GGA-PBE run on Cr3Si-type Nb3Si finished: formation energy = -0.4 eV per atom
GGA-PBEsol run on IrO2 (space group P42/mnm), +2.4% biaxial strain in the (001) plane, other dimensions held finished: out-of-plane (c-axis) ρλ product = 16.05 10⁻¹⁶ Ω m², strain energy = 21.82 meV per atom, average in-plane stress (tensile positive) = 13.04 GPa
GGA-PBEsol run on tetragonal TiAgAl2 (space group I-4m2) finished: C13 = 81.91 GPa, C33 = 166.5 GPa, C44 = 51.50 GPa, unscreened plasma energy averaged over polarisation directions = 4.626 eV, ab-plane unscreened plasma frequency = 4.198 eV, Drude plasma energy ħω_p along the c axis = 5.381 eV
GW (G₀W₀@PBEsol) run on cubic K3Sb finished: calculated Eg = 1.5 eV; vs experimental value: band gap 1.4 eV (cubic, p-type)
GGA-PBEsol run on trigonal AlBPSb (space group P3m1) finished: bulk modulus B = 91 GPa
GGA-PBEsol run on OsSi (space group P213), on the lattice of CoSi (remark: without LO-TO splitting) finished: highest optical phonon frequency at Γ = 617 cm⁻¹
LDA run on 4H-Ag, (0001) biaxial strain, ε = -4.5% finished: density of states within about 0.2 eV of the Fermi energy = 0.253 states/eV per atom, Fermi-surface average of vF = 14.28 10⁵ m/s, average in-plane stress (tensile positive) = -16.72 GPa
GGA-PBEsol run on tetragonal TiW3 (space group P4/mmm) finished: cell parameter a = 3.132 Å, c-axis lattice parameter = 6.340 Å, ρ = 16.01 g/cm3, average nearest-neighbour interatomic distance = 2.718 Å
GGA-PBEsol run on AlN, (0001) biaxial strain, ε = +1% finished: V/N = 11 Å^3/atom; vs experimental value: unstrained AlN (P63mc): volume 10.43 Å³/atom (diffraction)
RPBE+D3 run on CsAu (space group Pm-3m), -1.2% biaxial strain in the (110) plane (remark: doubtful) finished: electron effective mass = 0.31 m_e
r2SCAN+D3(BJ)-ATM run on trigonal TaGaN2 (space group P3m1), using the TaAlN2 cell parameters finished: basal-plane ρλ = 16.40 10⁻¹⁶ Ω m², out-of-plane (c-axis) ρλ product = 9.536 10⁻¹⁶ Ω m²
Stillinger-Weber (force field) run on tetragonal ordered Cd0.5Zn0.5S (space group P-4m2), +2.4% biaxial strain parallel to (001), zero out-of-plane strain finished: strain energy = 13.29 meV per atom, average in-plane stress (tensile positive) = 3.802 GPa
r²SCAN run on Li5Zr2 (space group R-3m) finished: bulk modulus B = 25 GPa
GGA-PBEsol run on trigonal MoNbSi (space group P3m1), using the TaNbSi cell parameters finished: density of states within about 0.2 eV of the Fermi energy = 0.658 states/eV per atom, Fermi-surface average of vF = 5.544 10⁵ m/s, unscreened plasma energy averaged over polarisation directions = 5.951 eV, ab-plane unscreened plasma frequency = 6.060 eV, Drude plasma energy ħω_p along the c axis = 5.727 eV, mean ρ0 × λ over crystal directions = 8.441 10⁻¹⁶ Ω m²
PET-OMAD-S (machine-learned potential) run on B2 TiFe finished: bulk modulus B = 186 GPa
r²SCAN run on bcc Rb, (111) biaxial strain, ε = +0.8% finished: basal-plane ρλ = 26.68 10⁻¹⁶ Ω m², out-of-plane (c-axis) ρλ product = 26.81 10⁻¹⁶ Ω m², strain energy = 0.188 meV per atom, average in-plane stress (tensile positive) = 0.041 GPa
GGA-PBEsol run on AlB2-type TaB2 (space group P6/mmm), sheared by +1.8% between the [1-100] and [0001] axes finished: density of states within about 0.2 eV of the Fermi energy = 0.321 states/eV per atom, Fermi-surface average of vF = 8.875 10⁵ m/s, unscreened plasma energy averaged over polarisation directions = 9.153 eV, mean ρ0 × λ over crystal directions = 5.745 10⁻¹⁶ Ω m², strain energy = 2.138 meV per atom, shearing stress = 4.173 GPa
GGA-PBE run on tetragonal Sc2BGe2 (space group I4/mmm) (remark: doubtful: it includes the strain energy of another functional's geometry) finished: formation energy = -0.1 eV per atom
PET-OMAD-S (machine-learned potential) run on Ge5C (space group I-4m2) (remark: without LO-TO splitting) finished: highest optical phonon frequency at Γ = 518 cm⁻¹
GFN1-xTB (tight binding) run on trigonal ordered Ga0.5Al0.5As (space group P3m1), at 8 GPa finished: V/N = 21 Å^3/atom
PBE0 run on 3C-SiC finished: calculated Eg = 3.2 eV; vs experimental value: band gap 2.2 eV (3C, bulk)
GGA-PBEsol run on CsCl-type ScAg finished: formation energy = -0.3 eV per atom; vs experimental value: formation enthalpy -52.5 kJ/mol
PET-OMAD-S (machine-learned potential) run on rhombohedral LiCoSe2 (space group R-3m) finished: C44 = 20.55 GPa, Poisson's ratio νH in the Hill approximation = 0.272, speed of sound (longitudinal, polycrystalline) = 4.190 km/s, vt (polycrystal) = 2.345 km/s, Debye temperature from elastic constants = 307.3 K
GGA-PBEsol run on trigonal Pt2Cu3 (space group P-3m1) finished: cell parameter a = 4.124 Å, c-axis lattice parameter = 5.016 Å, ρ = 13.05 g/cm3, average nearest-neighbour interatomic distance = 2.460 Å
GGA-PBEsol run on cubic ordered Na0.5Li1.5Te (space group Pn-3m) finished: birefringence (ne − no) = 0.000
r²SCAN run on trigonal HfSiC2 (space group P3m1) finished: calculated Eg = 1.5 eV
PET-OMAD-S (machine-learned potential) run on tetragonal LaAgPb2 (space group P4/nmm) finished: formation energy = -0.4 eV per atom
MS2 run on Heusler HfAu2In (remark: doubtful) finished: Fermi-surface average of vF = 8.244 10⁵ m/s
GGA-PBEsol run on tr3-CaSi2 finished: cell parameter a = 3.810 Å, c-axis lattice parameter = 15.67 Å, ρ = 2.435 g/cm3, average nearest-neighbour interatomic distance = 2.622 Å, smallest first-neighbour distance of calcium = 3.059 Å, maximum distance from Ca to its first-shell neighbors = 3.097 Å; vs experimental value: a = 3.825, c = 15.882 Å (3-layer polytype, powder X-ray diffraction); CaSi2 (C12, R-3m): density 2.5 g/cm³
r2SCAN+D4 run on trigonal ordered AlP0.5Sb0.5 (space group P3m1), at 0.5 GPa finished: electron effective mass = 0.19 m_e
HSE06@PBE run on cubic diamond (C), at 20 GPa finished: calculated Eg = 5.4 eV; vs experimental value: C (diamond, Fd-3m) at ambient pressure: band gap 5.4 eV (300 K)
HSE06@PBE run on trigonal YAlN2 (space group P3m1), +2% biaxial strain parallel to (0001), zero out-of-plane strain finished: calculated Eg = 2.8 eV